DFT results

Crystal; Space group; Case; expt.; Functional; Remark; Result
BiSbSe3; -; two-dimensional (2D) nanosheet; -; PBE+D3(BJ); -; lowest optical phonon at the zone centre (negative if imaginary) 46.32 cm⁻¹
monoclinic Sr4RuIrO8; C2/m; -; -; SevenNet-0 (machine-learned potential); -; bulk modulus 117 GPa
AlB2P2Sb; P3m1; at 10 GPa; -; PBE+D3(BJ); doubtful: the gap is so narrow that the bands may be crossed or inverted; computed band gap 0.1 eV
PtFe; Pm-3m; -; PtFe (P4/mmm): volume = 13.70 Å³/atom (diffraction); DFT (LDA); not the ground state; volume 13 Å³/atom
ordered TiSe1.5S1.5; -; two-dimensional (2D) nanosheet; -; DFT-PBE; without LO-TO splitting; highest zone-center phonon 543 cm-1
rhombohedral PbZnS2; R-3m; -; -; rev-vdW-DF2; -; "lattice constant a 3.925 Å; lattice constant c 45.82 Å; density 5.487 g/cm³; mean distance to the nearest neighbour 2.509 Å; shortest distance from Pb to its first shell of neighbours 2.690 Å; longest distance from Pb to its first shell of neighbours 2.690 Å"
orthorhombic MgNiZn; Imma; at 9 GPa; -; DFT (LDA); -; density of states within about 0.2 eV of the Fermi level 0.405 states/eV per atom
trigonal PtHf3C3Sn; P3m1; at 6 GPa; -; AM05; -; density of states within about 0.2 eV of the Fermi level 0.248 states/eV per atom
MnVPAs; P3m1; -; -; DFT-PBEsol; -; "density of states within about 0.2 eV of the Fermi level 0.708 states/eV per atom; mean Fermi velocity 2.272 10⁵ m/s; spin polarisation near the Fermi level -1.90 %; largest spin moment on one atom 1.843 μB"
rhombohedral Y4AgHg2Ga; R-3m; -; -; MACE-MPA-0 (machine-learned potential); without LO-TO splitting; highest zone-center phonon 127 cm-1
SnGe3Se4; Pm; -; -; DFT (LDA); -; computed smallest direct gap 0.601 eV
rhombohedral TlGaP2; R3m; on the lattice of TlInP2; -; DFT-PBEsol; without LO-TO splitting; highest zone-center phonon 292 cm-1
rhombohedral PbCdSeTe; R3m; -; -; r²SCAN+D3(BJ); -; computed smallest direct gap 1.163 eV
monoclinic CoPt2NiSi4; Pm; -; -; DFT (LDA); -; density of states within about 0.2 eV of the Fermi level 0.298 states/eV per atom
rhombohedral HfSi4C5; R3m; -; -; DFT-PBE; -; "density 5.048 g/cm³; mean distance to the nearest neighbour 1.925 Å; lattice constant a 3.172 Å; lattice constant c 39.75 Å; mean distance from the Hf site to its 4 nearest neighbours 2.116 Å"
rhombohedral BiFeO3; -; at 5 GPa; BiFeO3 (R3c) at ambient pressure: highest zone-centre phonon = 598.84 cm⁻¹ (E mode, highest Raman-active mode); SevenNet-l3i5 (machine-learned potential); without LO-TO splitting; highest zone-center phonon 508 cm-1
CuAu-ordered Al0.5Ga0.5As; -; -; -; DFT (LDA); -; "lattice constant a 3.971 Å; lattice constant c 5.608 Å; density 4.629 g/cm³; mean distance to the nearest neighbour 2.431 Å; shortest distance from As to its first shell of neighbours 2.430 Å; longest distance from As to its first shell of neighbours 2.431 Å"
Al2TaNbN4O2; P1; -1.6% uniaxial strain along [100]; -; DFT-PBE; -; "lattice constant a 5.364 Å; lattice constant b 5.858 Å; lattice constant c 5.867 Å; density 4.202 g/cm³; mean distance to the nearest neighbour 1.835 Å; shortest distance from N to its first shell of neighbours 1.861 Å"
rhombohedral GeSi6C7; R3m; -; -; DFT-PBE; -; electron effective mass 0.41 m_e
rhombohedral Li2Co3VO8; R-3m; -; -; DFT-r2SCAN; -; largest spin moment on one atom 0.000 μB
BaFe2S4; I4/m; -1.5% uniaxial strain along [001]; -; AM05; -; "energy relative to the unstrained cell 2.533 meV/atom; uniaxial stress, positive in tension -2.785 GPa"
WMoS2Se2; P3m1; -; -; PBE+D3(BJ); -; "lattice constant a 3.213 Å; lattice constant c 12.44 Å; density 7.497 g/cm³; mean distance to the nearest neighbour 2.448 Å"
Sc3Mn3Sn2; P-6m2; -; -; DFT-PBE; -; "density of states within about 0.2 eV of the Fermi level 0.806 states/eV per atom; spin polarisation near the Fermi level -34.34 %; largest spin moment on one atom 3.156 μB"
TiTaNb2Ir8; R3m; -; -; DFT-PBEsol; -; density of states within about 0.4 eV of the Fermi level 1.035 states/eV per atom